Task: estimate the PBE result for orthorhombic CoNiSi₂ [Pmn2₁] (ε_biax = -0.5% in the (100) plane).
Answer: mean atomic volume 11.9 Å3/atom

Task: estimate the PBEsol result for rhombohedral GaIn₂AlO₆ [R3].
Answer: mean atomic volume 10.8 Å3/atom

Q: What does MACE-MPA-0 (machine-learned potential) give for trigonal HfZrTi₂Nb₂N₆ [P3m1] (ε_biax = -2.4% in the (0001) plane)?
A: The mean atomic volume is 10.6 Å3/atom.

Task: estimate the Stillinger-Weber (force field) result for rhombohedral CdZnS₂ [R3m].
Answer: mean atomic volume 22.2 Å3/atom

Task: estimate the LDA result for WPt3SSe7 [P3m1].
Answer: mean atomic volume 19.8 Å3/atom

Q: What does PET-OMAD-S (machine-learned potential) give for monoclinic Hf₄CN₃ [C2/m] (46% unlike-species pairs, C2/m ordering)?
A: The mean atomic volume is 11.6 Å3/atom.

Q: What does LAK give for rhombohedral LaYAl₂O₆ [R32]?
A: The mean atomic volume is 10.8 Å3/atom.

Q: What does PBE+U give for orthorhombic Sm₂SbVO₇ [Imma]?
A: The mean atomic volume is 13.1 Å3/atom.

Q: What does SCAN give for hexagonal InN?
A: The mean atomic volume is 15.6 Å3/atom.
In experiments on it, the volume is 15.39 Å³/atom (diffraction).

Task: estimate the LDA result for trigonal GaAlP₂ [P3m1] (ε_biax = -2.4% in the (112̄0) plane).
Answer: mean atomic volume 19.2 Å3/atom

Task: estimate the PBE result for tetragonal CaPbZr₂O₆ [P4/mmm].
Answer: mean atomic volume 14.4 Å3/atom

Q: What does SevenNet-l3i5 (machine-learned potential) give for orthorhombic TiNbO₄ [Cmmm]?
A: The mean atomic volume is 11.5 Å3/atom.

Q: What does SevenNet-0 (machine-learned potential) give for rhombohedral RuFe [R3̄m] (remark: not the ground state)?
A: The mean atomic volume is 12.2 Å3/atom.

Q: What does PET-OMat-S+D3(BJ) (machine-learned potential) give for monoclinic ScGa₃O₆ [Cm]?
A: The mean atomic volume is 11.4 Å3/atom.

Task: estimate the PET-OMat-S (machine-learned potential) result for MoTi3Nb2N6 [P4/mmm].
Answer: mean atomic volume 10.2 Å3/atom

Task: estimate the PBE result for CuInTe2 [C2/m] (+1% biaxial strain in the (100) plane).
Answer: mean atomic volume 25.5 Å3/atom
In the lab, unstrained CuInTe2 (I-42d) shows a volume of 29.33 Å³/atom (diffraction).